Ca6 S5 Te1 in #12 was studied in HSE06, where its average volume per atom equals 24.6 Å^3/atom.
Er9Fe10Ge10 in Immm was studied in r²SCAN, where its average volume per atom equals 17.6 Å^3/atom.
Within r²SCAN, Ba2 O4 Ta1 in #139 is found to have an average volume per atom of 16.0 Å^3/atom.
wurtzite gallium monoarsenide in #186 was studied in r²SCAN, where its average volume per atom equals 22.8 Å^3/atom. Experimentally, GaAs (F-43m) has a volume of 22.59 Å³/atom (diffraction).
Al3 Ge2 Ir1 Sc3 in #189 was studied in r²SCAN, where its average volume per atom equals 17.4 Å^3/atom.
silicon(IV) sulfide in #14 was studied in r2SCAN+rVV10, where its average volume per atom equals 22.8 Å^3/atom. In experiments on SiS2 (I-42d), the volume is 21.34 Å³/atom (diffraction).
Within HSE06+D3, lead metastannate in #148 is found to have an average volume per atom of 16.1 Å^3/atom. As measured, PbSnO3 (Fd-3m) has a volume of 15.39 Å³/atom (diffraction).
Within r2SCAN+rVV10, Li1 Sb1 Te2 in #166 is found to have an average volume per atom of 28.1 Å^3/atom.